{"formula": "cesium potassium chloride (CsKCl)", "sg": "P4/nmm, No. 129", "xc": "r2SCAN+rVV10", "cell volume per atom [Å³ per atom]": 52}
{"formula": "nickel cobalt oxide (NiCoO4)", "sg": "P2/m, No. 10", "xc": "r2SCAN+U", "cell volume per atom [Å³ per atom]": 10}
{"formula": "NaRaSF", "sg": "R-3m, No. 166", "xc": "DFT (r2SCAN)", "cell volume per atom [Å³ per atom]": 26}
{"formula": "francium manganese fluoride (FrMnF3)", "sg": "P63/mmc, No. 194", "xc": "r2SCAN+U", "cell volume per atom [Å³ per atom]": 18}
{"formula": "cesium molybdenum oxide (CsMoO3)", "sg": "P4mm, No. 99", "xc": "rev-vdW-DF2", "cell volume per atom [Å³ per atom]": 17}
{"formula": "C2NS2Cl3", "sg": "P21/m, No. 11", "xc": "r2SCAN+D4", "cell volume per atom [Å³ per atom]": 21, "observed": "C2NS2Cl3 (P212121): volume = 20.88 Å³/atom (173 K, diffraction)"}
{"formula": "Cs2AgWBr6", "sg": "Fm-3m", "xc": "r2SCAN+rVV10", "cell volume per atom [Å³ per atom]": 32}
{"formula": "barium aluminum sulfide (BaAl2S4)", "sg": "Fdd2, No. 43", "xc": "DFT (r2SCAN)", "cell volume per atom [Å³ per atom]": 26}